Calculated properties

At the DFT (PBEsol) level, an Ag_Ge center in tetragonal germanium dioxide [I4₁/amd] (1 in 10) shows an a-axis lattice constant of 3.771 angstrom, a lattice constant c of 9.119 angstrom, an average distance from the impurity site to the 6 nearest atoms of 2.022 angstrom and a volume change per atom of 2.800 %.
At the MACE-MPA-0+D3(BJ) (machine-learned potential) level, rhombohedral molybdenum disulfide shows an atomic volume of 18 Å3/atom. In experiments on it, the volume is 17.73 Å³/atom (diffraction).